SCAN+rVV10 run on Sr2IrRhN2 in Pmmm finished: average volume per atom = 18.2 Å³/atom
HISS+SOC run on Zn2RhSc2La in I4mm, No. 107 finished: average volume per atom = 20.7 Å³/atom
MACE-MPA-0 (machine-learned potential) run on Ga2AlBSb4 in P3m1, +1% biaxial strain in the (0001) plane finished: average volume per atom = 27.2 Å³/atom
SG4 run on TaPSe in Immm finished: average volume per atom = 16.9 Å³/atom
MACE-MPA-0 (machine-learned potential) run on Cu4SSeTe2 in P3m1, No. 156, (10-10) plane strained biaxially by +3% finished: average volume per atom = 22.8 Å³/atom
DFT (r2SCAN) run on LaKS2 in R-3m, No. 166, +1.5% [1-100] uniaxial strain finished: average volume per atom = 29.4 Å³/atom; vs experimental value: unstrained LaKS2 (R-3m): volume 28.79 Å³/atom (300 K, diffraction)
DFT (r2SCAN) run on Pd3Mg2Sb in P-3m1, No. 164, (0001) plane strained biaxially by -2.4% finished: average volume per atom = 16.1 Å³/atom
DFT (r2SCAN) run on Li2CsCl2I in P21/m, No. 11 finished: average volume per atom = 31.7 Å³/atom